First-principles data

Compound  Symmetry  System  Method  Remark  Result  experiment
ScB2As3  Cmc21  at 16 GPa  LAK  -  N(E) within ~0.4 eV of E_F 0.215 states/eV per atom  -
tetragonal pentatungsten trisilicide  -  -  WC  -  N(E) within ~0.4 eV of E_F 0.557 states/eV per atom  -
TaSi7C8  R3m  -  GFN1-xTB (tight binding)  doubtful: the average over energy may be far from the value at the Fermi level itself, and can even change the other way  N(E) within ~0.4 eV of E_F 0.153 states/eV per atom  -
Ta3WSi2  C2  +1.2% shear strain between [001] and [010]  DFT-r2SCAN  -  N(E) within ~0.4 eV of E_F 0.574 states/eV per atom; strain energy 0.892 meV/atom; tangential stress 1.517 GPa  -
B4Ge  R-3m  -  DFT-PBEsol  doubtful  N(E) within ~0.4 eV of E_F 0.046 states/eV per atom  -
V2TaNbO8  C2/m  -  DFT-r2SCAN  -  N(E) within ~0.4 eV of E_F 0.412 states/eV per atom; spin polarization near the Fermi level 85.88 %; maximum local spin moment 1.638 μ_B  -
NaVO2  C2/m  +2.4% biaxial strain in the (100) plane  r2SCAN+rVV10  -  N(E) within ~0.4 eV of E_F 0.450 states/eV per atom; maximum local spin moment 1.748 μ_B; strain energy 10.02 meV/atom; half-trace of the in-plane stress tensor (compression negative) 6.195 GPa  unstrained NaVO2 (C2/m): ordered moment = 0.98 μB (powder, for V)
WRe3O12  Pmm2  -  r2SCAN+rVV10  doubtful  N(E) within ~0.4 eV of E_F 0.302 states/eV per atom  -